DFT results

Hg₂S₂Te₃Zn₃ (Imm2), -1% [100] uniaxial strain / PET-MAD-S 1.6 (machine-learned potential) / V/N 27.1 Å3/atom
InMnP (P4/nmm), in the unit cell of MgMnP / DFT-LDA / spin polarisation of the electronic states near the Fermi level -40.80 %
Al₄CO₃S (Cmc2₁) / HSE06 hybrid DFT / calculated E_g 5.21 eV
N₅TaTi₂W₂ (P3m1) / r2SCAN meta-GGA / V/N 10.1 Å3/atom
copper zinc silicon sulfide (Pmn2₁), 10 GPa / HSE06 hybrid DFT / calculated smallest direct gap 3.097 eV [expt.: Cu2ZnSiS4 (wurtz-stannite, Pmn21) at ambient pressure: smallest direct gap = 3.32 eV (300 K)]
Br₂ClRh (C2/m) / SCAN+rVV10 / enthalpy of formation -0.83 eV per atom
ordered Ca₀.₂₅Sr₀.₇₅S (P4/mmm) / DFT-LDA (remark: doubtful) / effective mass of electrons 0.39 m₀
strontium metasilicate (Pm3̄m), -0.8% [110] uniaxial strain / rigid-ion Morse (force field) / V/N 10.4 Å3/atom [expt.: unstrained SrSiO3 (C2/c): volume = 14.92 Å³/atom (293 K, diffraction)]
r-boron nitride (R3m), (0001) biaxial strain, ε_∥ = +1.5%, ε_⊥ = 0 / GFN1-xTB (tight binding) / calculated smallest direct gap 3.928 eV [expt.: BN (hexagonal layered, P63/mmc): smallest direct gap = 6.36 eV (film, 300 K, photocurrent excitation spectroscopy)]
AgCsO₂Rb₄Te (P4/mmm) / GAM (remark: doubtful) / m_h* (harmonic average over directions) 2.200 m₀
As₄B₃In (R3m), 10 GPa / DFT-LDA / V/N 14.6 Å3/atom
TiV2Co6Sn3 (Immm), at 16 GPa / DFT (PBEsol) / calculated E_g 0.00 eV
AlAsGaSb (R3m), applied [112̄0]–[0001] shear of +4.5% / DFT (PBEsol) / calculated E_g 0.00 eV
BaCd₄Ga₂In₂Sr (Amm2) / r2SCAN meta-GGA / lowest optical-branch frequency at the BZ center (negative for an imaginary mode) 42.17 cm⁻¹
Mg₂Pb₃S₃Se₂ (R3̄m), +2% (101̄0) biaxial strain / r2SCAN meta-GGA / V/N 24.7 Å3/atom
ordered AlP₀.₈As₀.₂ (I4̄m2) / GFN1-xTB (tight binding) / lowest optical-branch frequency at the BZ center (negative for an imaginary mode) 70.40 cm⁻¹
ordered Cd₀.₅Hg₀.₅Se (P3m1) / optB88-vdW (remark: without LO-TO splitting) / top zone-centre optical mode 193 cm⁻¹
In₃ScSe₆ (R3) / SevenNet-l3i5 (machine-learned potential) / enthalpy of formation -0.74 eV per atom
IKO₆Pt (P312) / DFT-LDA / V/N 14.9 Å3/atom
Cd3In2O6 (R3m) / r2SCAN meta-GGA / V/N 15.0 Å3/atom
Co3Pd (Immm) / PBEsol+DMFT / highest long-lived on-site d-electron moment in the paramagnetic (PM) phase 1.403 μB / largest unscreened (instantaneous) d-shell local moment 1.812 μB / mass enhancement m*/m 4.412
Ba2TaO4 (I4/mmm), at 2 GPa / OFR2 / N(E) within ~0.2 eV of E_F 0.304 states/eV per atom
α-PbO2-type tin dioxide, +2.4% (001) biaxial strain / DFT-LDA / V/N 11.8 Å3/atom [expt.: unstrained SnO2 (P42/mnm): volume = 11.92 Å³/atom (diffraction)]
tungsten oxytetrachloride (I4), +1% (001) biaxial strain / r2SCAN+rVV10 / lowest optical-branch frequency at the BZ center (negative for an imaginary mode) 79.83 cm⁻¹